compound & symmetry & theory & remark & result & experiment \\
\hline
CrSc$_2$FeN$_4$ & C2, #5 & r2SCAN+rVV10 & - & max. atomic moment 3.59 μB; μ$_{0M}$ 0.00 T; ferromagnetic stabilization energy relative to the lowest competing magnetic order -105 meV per magnetic atom & - \\
V$_2$CaNa$_2$O$_6$ & I4/mmm, #139 & r2SCAN+U & - & max. atomic moment 0.70 μB; μ$_{0M}$ 0.00 T; ferromagnetic stabilization energy relative to the lowest competing magnetic order -38 meV per magnetic atom & - \\
CoBiSr$_2$O$_6$ & P2$_1$/c, #14 & r2SCAN+U & - & max. atomic moment 2.93 μB; μ$_{0M}$ 0.00 T; ferromagnetic stabilization energy relative to the lowest competing magnetic order -72 meV per magnetic atom & - \\
TcLa$_2$O$_5$ & C2/c, #15 & r2SCAN & - & max. atomic moment 1.70 μB; μ$_{0M}$ 0.00 T; ferromagnetic stabilization energy relative to the lowest competing magnetic order -32 meV per magnetic atom & - \\
CrO$_2$·H$_2$O & P1, #1 & r2SCAN & - & max. atomic moment 2.33 μB; μ$_{0M}$ 0.00 T; ferromagnetic stabilization energy relative to the lowest competing magnetic order -2 meV per magnetic atom & - \\
spinel Mn ferrite & Fd$\bar{3}$m, #227 & r2SCAN+U & - & max. atomic moment 3.99 μB; μ$_{0M}$ 0.75 T; ferromagnetic stabilization energy relative to the lowest competing magnetic order -170 meV per magnetic atom & ordered moment = 4.6 μB (spinel, for Mn, 4.2 K, tetrahedral A site, neutron diffraction), saturation magnetisation = 0.503 T (jacobsite) \\
GdTe$_2$O$_5$Cl & P4/nmm, #129 & r2SCAN+rVV10 & - & max. atomic moment 6.93 μB; μ$_{0M}$ 0.00 T; ferromagnetic stabilization energy relative to the lowest competing magnetic order -1 meV per magnetic atom & - \\
Zr5Ga3 & P63/mcm & r2SCAN & - & max. atomic moment 0.24 μB; μ$_{0M}$ 0.09 T; absolute DOS spin polarization at E$_F$ 13 %; ferromagnetic stabilization energy relative to the lowest competing magnetic order 5.2 meV per magnetic atom & - \\
ferrous oxide & P4/nmm, #129 & PBE & - & max. atomic moment 3.35 μB; μ$_{0M}$ 0.00 T; absolute DOS spin polarization at E$_F$ 0.0 %; ferromagnetic stabilization energy relative to the lowest competing magnetic order -65 meV per magnetic atom & FeO (Fm-3m): ordered moment = 4.03 μB (for Fe, for the composition Fe₀.₉₉O, at 8 K, by neutron diffraction, on a powder) \\
FeMnMgF$_6$ & C2/m, #12 & r2SCAN+U & - & max. atomic moment 4.26 μB; μ$_{0M}$ 0.54 T; ferromagnetic stabilization energy relative to the lowest competing magnetic order -11 meV per magnetic atom & - \\
CaCu5-type Cu$_5$Eu & - & r2SCAN & - & max. atomic moment 6.73 μB; μ$_{0M}$ 0.93 T; absolute DOS spin polarization at E$_F$ 22 %; ferromagnetic stabilization energy relative to the lowest competing magnetic order 15 meV per magnetic atom & ordered moment = 7 μB (single crystal, for Eu, 2 K, saturation magnetisation), saturation moment per atom = 1.167 μB (single crystal, 2 K, saturation magnetisation) \\
Mn$_2$Ba$_2$Sb$_2$O & P6$_3$/mmc, #194 & r2SCAN+rVV10 & - & max. atomic moment 3.67 μB; μ$_{0M}$ 0.00 T; ferromagnetic stabilization energy relative to the lowest competing magnetic order -109 meV per magnetic atom & - \\
Sr2FeInO5 & Ima2 & r2SCAN & - & max. atomic moment 3.75 μB; μ$_{0M}$ 0.00 T; ferromagnetic stabilization energy relative to the lowest competing magnetic order -197 meV per magnetic atom & - \\
Bi2CoFeO6 & P4mm & r2SCAN+U & - & max. atomic moment 3.70 μB; μ$_{0M}$ 0.00 T; ferromagnetic stabilization energy relative to the lowest competing magnetic order -146 meV per magnetic atom & - \\
GaGe$_5$Mn$_6$Tb & #187 & r2SCAN & 4f moments left out & max. atomic moment 3.26 μB; μ$_{0M}$ 0.00 T; absolute DOS spin polarization at E$_F$ 0.0 %; ferromagnetic stabilization energy relative to the lowest competing magnetic order -5 meV per magnetic atom & - \\
Ba4Fe4O9 & Cmm2 & r2SCAN+U & - & max. atomic moment 3.90 μB; μ$_{0M}$ 0.00 T; ferromagnetic stabilization energy relative to the lowest competing magnetic order -182 meV per magnetic atom & - \\